Simulation summary

lead lanthanum iron oxide PbLaFe2O6 in R32, #155 by PET-OMat-S (machine-learned potential) (remark: without LO-TO splitting) => highest zone-center phonon 647 cm⁻¹
AlRu in Pm-3m, on the lattice of AlNi by PBEsol (remark: without LO-TO splitting) => highest zone-center phonon 398 cm⁻¹
MgCNi3 in Pm-3m, #221 by PBE (remark: without LO-TO splitting) => highest zone-center phonon 568 cm⁻¹
ordered Cs0.5Li0.5PbCl3 in P4/mmm, #123 by PBE (remark: without LO-TO splitting) => highest zone-center phonon 249 cm⁻¹
Sc2GaN3 in I4/mmm by PBE (remark: without LO-TO splitting) => highest zone-center phonon 619 cm⁻¹
ordered Cd0.5Zn0.5Ga2O4 in F-43m, #216, under 10 GPa pressure by PBEsol (remark: without LO-TO splitting) => highest zone-center phonon 788 cm⁻¹
K3Br2I in P-6m2, #187 by PBEsol (remark: without LO-TO splitting) => highest zone-center phonon 154 cm⁻¹
S in P3221, +0.75% biaxial strain in the (0001) plane by r2SCAN+D3(BJ) (remark: without LO-TO splitting) => highest zone-center phonon 508 cm⁻¹; vs experiment: unstrained S (Fddd): highest zone-centre phonon 476.8 cm⁻¹ (vibrational spectroscopy below 20 K)
Li5NCl2 in R-3m, #166, +1.5% strain applied along the [1-100] axis by PBEsol (remark: without LO-TO splitting) => highest zone-center phonon 656 cm⁻¹
ordered Ga0.8Al0.2P in I-4, #82 by MACE-MPA-0 (machine-learned potential) (remark: without LO-TO splitting) => highest zone-center phonon 414 cm⁻¹
TaNbS5 in Pmn21 by MACE-MPA-0+D3(BJ) (machine-learned potential) (remark: doubtful: it relaxed to a cell whose proportions differ from the given one's by over 8%; without LO-TO splitting) => highest zone-center phonon 517 cm⁻¹
K2HF in P4/mmm, #123 by r²SCAN (remark: without LO-TO splitting) => highest zone-center phonon 672 cm⁻¹
ScYN2 in P4/mmm by RPBE (remark: without LO-TO splitting) => highest zone-center phonon 504 cm⁻¹
Hf2CN in P4/mmm by PET-OMat-S (machine-learned potential) (remark: without LO-TO splitting) => highest zone-center phonon 555 cm⁻¹
TiIrO4 in Cmmm, +1% uniaxial strain along [001] by PBEsol (remark: without LO-TO splitting) => highest zone-center phonon 767 cm⁻¹
tantalum niobium carbide Ta2NbC3 in P-6m2, #187 by PET-OMAD-S (machine-learned potential) (remark: without LO-TO splitting) => highest zone-center phonon 602 cm⁻¹
In2Y3BN6 in P4mm, #99 by PET-OMAD-S (machine-learned potential) (remark: without LO-TO splitting) => highest zone-center phonon 1086 cm⁻¹
bismuth pentafluoride in I4/m, #87 by PBE+D3(BJ) (remark: without LO-TO splitting) => highest zone-center phonon 563 cm⁻¹; vs experiment: highest zone-centre phonon 618 cm⁻¹ (powder, 293 K, infrared spectroscopy)
ordered RuGe0.5Si0.5 in P21/m, #11 by MACE-MPA-0 (machine-learned potential) (remark: without LO-TO splitting) => highest zone-center phonon 361 cm⁻¹
tantalum diarsenide in I4/mmm, #139 by PBEsol (remark: without LO-TO splitting) => highest zone-center phonon 219 cm⁻¹; vs experiment: TaAs2 (monoclinic, C2/m): highest zone-centre phonon 286.3 cm⁻¹ (single crystal, 10 K, polarized Raman scattering)
ordered Co2Hf0.5Zr0.5Si2 in Cmmm, #65 by PET-OMat-S (machine-learned potential) (remark: without LO-TO splitting) => highest zone-center phonon 499 cm⁻¹
Mg2GeSiO6 in R3 by SevenNet-0 (machine-learned potential) (remark: without LO-TO splitting) => highest zone-center phonon 726 cm⁻¹
Si3CO8 in C2, #5 by PBEsol (remark: without LO-TO splitting) => highest zone-center phonon 1172 cm⁻¹
GeSi2N4 in Imma by r²SCAN (remark: without LO-TO splitting) => highest zone-center phonon 930 cm⁻¹
AlGa4BN6 in P3m1, #156 by PET-MAD-S 1.6 (machine-learned potential) (remark: without LO-TO splitting) => highest zone-center phonon 1122 cm⁻¹
MoSiC2 in P3m1, #156, +3% strain applied along the [0001] axis by LDA (remark: without LO-TO splitting) => highest zone-center phonon 794 cm⁻¹
sodium orthovanadate in I-42m, #121, +0.8% isotropic strain within the (001) plane by PBE (remark: without LO-TO splitting) => highest zone-center phonon 801 cm⁻¹
titanium niobium nitride Ti2NbN3 in P-3m1, #164 by PET-OMat-S (machine-learned potential) (remark: without LO-TO splitting) => highest zone-center phonon 568 cm⁻¹
HgZnSeTe in Pmm2 by Stillinger-Weber (force field) (remark: without LO-TO splitting) => highest zone-center phonon 302 cm⁻¹
sodium chloride by PBEsol (remark: without LO-TO splitting) => highest zone-center phonon 167 cm⁻¹; vs experiment: NaCl (Fm-3m): highest zone-centre phonon 164 cm⁻¹ (film, far-infrared transmission)
intermetallic TaTiIr4 in F-43m, #216 by PET-MAD-S 1.6 (machine-learned potential) (remark: without LO-TO splitting) => highest zone-center phonon 301 cm⁻¹
lanthanum lead hafnium oxide La2PbHfO6 in R-3, #148 by SevenNet-l3i5 (machine-learned potential) (remark: without LO-TO splitting) => highest zone-center phonon 623 cm⁻¹